When CoFeGeSi in No. 4 is calculated with PBE, the density is 7.580 g/cm³, the mean distance to the nearest neighbour is 2.328 Å, the lattice constant a is 4.553 Å, the lattice constant b is 4.549 Å, the lattice constant c is 4.559 Å and the β of the conventional cell is 90.95 °.
We ran PBE+D3(BJ) on ordered GaTe0.5Se0.5 in No. 187 (P-6m2 order with 30% unlike pairs) and found that its density is 5.314 g/cm³ and its mean distance to the nearest neighbour is 2.512 Å.
When HfTi2N3 in P-3m1 is calculated with PBEsol, the density is 8.732 g/cm³, the mean distance to the nearest neighbour is 2.143 Å, the lattice constant a is 3.059 Å, the lattice constant c is 7.423 Å and the mean distance from the Ti site to its 6 nearest neighbours is 2.135 Å.
We ran PBE on Hf2PbC in P63/mmc and found that its density is 13.12 g/cm³, its mean distance to the nearest neighbour is 2.508 Å, its lattice constant a is 3.379 Å, its lattice constant c is 14.75 Å and its mean distance from the Pb site to its 12 nearest neighbours is 3.271 Å. As measured, it has a = 3.358 Å (powder).
We ran PBEsol on WFeBa2O6 double perovskite in No. 225 (-1% biaxial strain in the (001) plane) and found that its density is 7.769 g/cm³, its mean distance to the nearest neighbour is 2.131 Å, its shortest distance from O to its first shell of neighbours is 1.939 Å, its longest distance from O to its first shell of neighbours is 2.130 Å and its strain normal to the (001) plane is 1.075 %.
When B4Al4NP7 in No. 8 is calculated with PBE, the density is 2.654 g/cm³, the mean distance to the nearest neighbour is 2.006 Å, the lattice constant a is 23.09 Å, the lattice constant b is 3.468 Å, the lattice constant c is 5.986 Å and the β of the conventional cell is 94.22 °.
When Co2PtGe6 in No. 71 is calculated with PBEsol, the density is 8.804 g/cm³, the mean distance to the nearest neighbour is 2.447 Å, the lattice constant a is 4.023 Å, the lattice constant b is 5.806 Å, the lattice constant c is 12.09 Å and the mean distance from the Ge site to its first shell of neighbours is 2.699 Å.
When NiAs2S6 in No. 162 is calculated with PBE, the density is 3.994 g/cm³, the mean distance to the nearest neighbour is 2.371 Å, the lattice constant a is 6.173 Å, the lattice constant c is 5.052 Å and the mean distance from the S site to its 2 nearest neighbours is 2.420 Å.
We ran PBE on cubic TiO2 in No. 225 and found that its density is 4.718 g/cm³, its mean distance to the nearest neighbour is 2.090 Å, its lattice constant a is 4.827 Å and its mean distance from the Ti site to its 8 nearest neighbours is 2.090 Å. Experiment gives TiO2 (rutile, P42/mnm) a density of 4260 kg/m³, or 4.26 g/cm³ (298 K).
When Sc2InYO6 in No. 155 is calculated with PBEsol, the density is 5.266 g/cm³, the mean distance to the nearest neighbour is 2.071 Å, the lattice constant a is 5.567 Å, the lattice constant c is 13.73 Å and the mean distance from the Sc site to its 6 nearest neighbours is 2.086 Å.
When TlLuSe2 in No. 166 is calculated with PBEsol, the density is 8.314 g/cm³, the mean distance to the nearest neighbour is 2.911 Å, the lattice constant a is 4.028 Å, the lattice constant c is 22.91 Å and the mean distance from the Lu site to its 6 nearest neighbours is 2.801 Å. Experimentally, it has a = 4.066, c = 23.177 Å (powder XRD).
When ordered Al0.25Ga0.75N in No. 44 is calculated with PBE+D3(BJ), the density is 4.877 g/cm³, the mean distance to the nearest neighbour is 1.848 Å, the lattice constant a is 3.208 Å, the lattice constant b is 11.23 Å, the lattice constant c is 5.524 Å and the mean distance from the Ga site to its 3 nearest neighbours is 1.862 Å.
When VTa5C6 in No. 12 is calculated with PBEsol, the density is 13.34 g/cm³, the mean distance to the nearest neighbour is 2.182 Å, the lattice constant a is 5.390 Å, the lattice constant b is 9.347 Å, the lattice constant c is 5.387 Å and the β of the conventional cell is 109.5 °.
We ran PBEsol on AuCe2O4 in No. 139 and found that its density is 9.071 g/cm³, its mean distance to the nearest neighbour is 2.237 Å, its lattice constant a is 4.122 Å, its lattice constant c is 11.66 Å and its mean distance from the Ce site to its 4 nearest neighbours is 2.369 Å.
We ran PBEsol on ordered Hf0.5Zr0.5O2 in No. 88 and found that its density is 8.438 g/cm³, its mean distance to the nearest neighbour is 2.060 Å, its lattice constant a is 5.048 Å, its lattice constant c is 10.31 Å and its shortest distance from Zr to another atom is 2.078 Å.
We ran PBE on Cd2Sb2O7 in No. 227 (-1% biaxial strain in the (001) plane) and found that its density is 6.847 g/cm³, its mean distance to the nearest neighbour is 2.064 Å, its shortest distance from O to its first shell of neighbours is 1.987 Å, its longest distance from O to its first shell of neighbours is 2.253 Å and its strain normal to the (001) plane is 0.791 %.
We ran PBE on AgAsS2 in No. 166 and found that its density is 5.332 g/cm³, its mean distance to the nearest neighbour is 2.647 Å, its lattice constant a is 3.743 Å, its lattice constant c is 19.01 Å and its mean distance from the As site to its 6 nearest neighbours is 2.613 Å. Experiment gives AgAsS2 (smithite, C2/c) a density of 4.88 g/cm³ (directly measured on mineral).
When AlGaNSb in No. 160 is calculated with PBE, the density is 5.144 g/cm³, the mean distance to the nearest neighbour is 2.126 Å, the lattice constant a is 3.176 Å, the lattice constant c is 25.77 Å and the mean distance from the Sb site to its 4 nearest neighbours is 3.065 Å.
We ran PBE+D3(BJ) on ordered HfS1.5Se0.5 in No. 156 and found that its density is 6.543 g/cm³, its mean distance to the nearest neighbour is 2.558 Å, its lattice constant a is 3.630 Å, its lattice constant c is 23.66 Å and its mean distance from the Hf site to its 6 nearest neighbours is 2.569 Å.
When AlZnScC2 in No. 115 is calculated with PBE, the density is 3.936 g/cm³, the mean distance to the nearest neighbour is 2.224 Å, the lattice constant a is 3.694 Å, the lattice constant c is 4.989 Å and the mean distance from the Al site to its 6 nearest neighbours is 2.322 Å.
When hcp Nb in P63/mmc is calculated with LDA, the density is 8.758 g/cm³, the mean distance to the nearest neighbour is 2.808 Å, the lattice constant a is 2.808 Å, the lattice constant c is 5.158 Å and the mean distance from the Nb site to its 12 nearest neighbours is 2.927 Å. In experiments on Nb (Im-3m), the density is 8.55 g/cm³ (298 K).
We ran PBE on B3P2Sb in No. 156 and found that its density is 4.316 g/cm³, its mean distance to the nearest neighbour is 2.001 Å, its lattice constant a is 3.393 Å, its lattice constant c is 8.343 Å and its mean distance from the B site to its 4 nearest neighbours is 2.083 Å.
When SrMgNi4O8 in I-4m2 (spins alternating (100) planes) is calculated with PBEsol, the density is 4.595 g/cm³ and the mean distance to the nearest neighbour is 1.893 Å.
When cubic Mg2Ge is calculated with PBEsol, the density is 3.118 g/cm³, the mean distance to the nearest neighbour is 2.758 Å, the lattice constant a is 6.368 Å and the mean distance from the Ge site to its 8 nearest neighbours is 2.758 Å. In the lab, it shows a density of 3.09 g/cm³ (cubic) and a = 6.38 Å (antifluorite, 298 K).
We ran PBEsol on ordered Al0.25Ga0.75Bi in No. 215 and found that its density is 6.994 g/cm³, its mean distance to the nearest neighbour is 2.743 Å, its lattice constant a is 6.337 Å and its mean distance from the Bi site to its 4 nearest neighbours is 2.744 Å.
We ran r2SCAN on MoCrCSi in No. 160 and found that its density is 6.662 g/cm³, its mean distance to the nearest neighbour is 2.151 Å, its lattice constant a is 2.921 Å and its mean distance from the Cr site to its 3 nearest neighbours is 1.954 Å.
When PtCo4Fe5 in No. 123 is calculated with PBEsol, the density is 10.28 g/cm³, the mean distance to the nearest neighbour is 2.440 Å, the lattice constant a is 2.754 Å, the lattice constant c is 15.12 Å and the mean distance from the Pt site to its 8 nearest neighbours is 2.655 Å.
When C15 W2Zr (-3.6% biaxial strain in the (001) plane) is calculated with PBE, the density is 14.07 g/cm³, the mean distance to the nearest neighbour is 2.767 Å, the shortest distance from W to its first shell of neighbours is 2.609 Å, the longest distance from W to its first shell of neighbours is 2.713 Å and the strain normal to the (001) plane is 3.900 %. In experiments on unstrained W2Zr (Cu2Mg type, Fd-3m), the density is 14.31 g/cm³.
We ran rev-vdW-DF2 on Tl2HgC2 in No. 164 and found that its density is 11.18 g/cm³, its mean distance to the nearest neighbour is 2.475 Å, its lattice constant a is 3.572 Å, its lattice constant c is 8.512 Å and its mean distance from the Hg site to its 6 nearest neighbours is 2.371 Å.
When TaRuBa2O6 in No. 225 (+2% uniaxial strain along [001]) is calculated with PBEsol, the density is 8.221 g/cm³, the mean distance to the nearest neighbour is 2.166 Å, the shortest distance from Ru to its first shell of neighbours is 2.022 Å, the longest distance from Ru to its first shell of neighbours is 2.081 Å and the mean transverse strain is -0.446 %.
When NiBaOSe in No. 63 is calculated with PBE, the density is 5.939 g/cm³, the mean distance to the nearest neighbour is 2.279 Å, the lattice constant a is 4.094 Å, the lattice constant b is 12.80 Å, the lattice constant c is 6.211 Å and the mean distance from the Ni site to its 2 nearest neighbours is 1.939 Å.
When WReO6 in P4/mmm is calculated with PBE, the density is 7.014 g/cm³, the mean distance to the nearest neighbour is 1.893 Å, the lattice constant a is 3.806 Å, the lattice constant c is 7.616 Å and the mean distance from the Re site to its 6 nearest neighbours is 1.894 Å.